Computed values

[r2SCAN+rVV10] Al3 Co6 Cr1 V2 [No. 71]: volume = 12 A^3/atom
[r2SCAN] Al3 Cu3 Nb1 Ta1 [No. 99], +3% biaxial strain in the (001) plane: DOS within ~0.2 eV of EF = 0.526 states/eV per atom, strain energy Es = 16.19 meV atom⁻¹, mean in-plane stress (negative in compression) = 5.449 GPa
[HSE06+D3(BJ)] Na2PtI4Br2 [P-1]: hole effective mass (harmonic mean over directions) = 0.557 m_e, GH = 8.82 GPa, VRH Young's modulus = 22.77 GPa, highest zone-center phonon frequency of the computed cell = 228.8 cm⁻¹, Na₂PtI₆–Na₂PtBr₆ mixing energy (R3̄ endmembers as reference) = 7.776 meV atom⁻¹, Hill-averaged Poisson ratio = 0.290
[r2SCAN] Mg2LaHgP3 [P63/mmc], +2.4% uniaxial strain along [11-20]: volume = 24 A^3/atom
[LAK] VCo [Pm-3m]: DOS within ~0.2 eV of EF = 0.360 states/eV per atom, mean Fermi velocity ⟨vF⟩ = 2.649 10⁵ m/s, spin polarization around the Fermi energy = 77.99 %, maximum site-projected spin moment = 1.774 μB
[LDA] rhombohedral barium metatitanate, +1.6% biaxial strain in the (11-20) plane: volume = 13 A^3/atom; vs experiment: unstrained BaTiO3 (R3m): volume = 12.84 Å³/atom (diffraction)
[BEEF-vdW] Ta2TiRh9 [P-3m1]: ΔEf = -0.6 eV per atom
[PET-MAD-S 1.6 (machine-learned potential)] As1 In4 N1 P2 [No. 160], at 8 GPa (remark: without LO-TO splitting): highest phonon wavenumber at q = 0 (without LO–TO splitting) = 559 cm⁻¹
[HSE06] ordered W₀.₅Mo₀.₅Te₁.₂₅Se₀.₇₅ [No. 6]: computed bandgap = 1.1 eV
[EAM (force field)] Au1 Fe4 Ti1 [No. 216]: incompressibility = 191 GPa
[PBEsol] F3 Li1 Pb1 [No. 160]: ΔEf = -2.6 eV per atom
[HISS] Ba1 Ca2 I6 [No. 166]: computed bandgap = 4.2 eV